Simulation summary

Within BEEF-vdW, a (100)-cut slab of BeTl2SiTe4 (with a thickness of about 8 Å, orientation given in the ordered crystal's own axes) is found to have an ionization potential of 5.50 eV.
A neutral oxygen monovacancy (site 3 of 5) in Cd5B3O9Cl in Cm (36-site supercell, all Δμ = 0 relative to the elemental phases) was studied in HSE, where its formation energy equals 4.76 eV.
Within PBEsol0, Cd5HgSSe5 in R3 is found to have a theoretical widest gap near the Fermi level of 1.890 eV and a theoretical gap between filled and empty levels of 1.890 eV.
Within r²SCAN+SOC, the arsenopyrite-type RhSb2(001) surface (t_film = 6.0 Å) (remark: doubtful: it includes the strain energy of another functional's geometry) is found to have a surface energy of 0.72 J/m2.
A neutral Na vacancy in Na3N in Pm-3m (32-atom cell) was studied in GGA-PBEsol, where its density of states within about 0.4 eV of the Fermi level equals 0.765 states/eV per atom.
The (110) surface of NbNi2Sn in Fm-3m (13.0 Å film) was studied in PET-OMat-S (machine-learned potential), where its surface energy equals 1.28 J/m2.
A neutral zinc monovacancy (site 4 of 4) in CdZn7O8 in Pmm2 (32-site supercell, all Δμ = 0 relative to the elemental phases) was studied in GGA-PBEsol, where its formation energy equals 5.57 eV.
the monoclinic NaSbS2(001) surface (t_film = 5.7 Å) was studied in PBEsol+D3, where its theoretical band gap equals 1.10 eV. As measured, NaSbS2 (C2/c) has an optical gap of 1.73 eV (at room temperature, by diffuse reflectance, on a powder).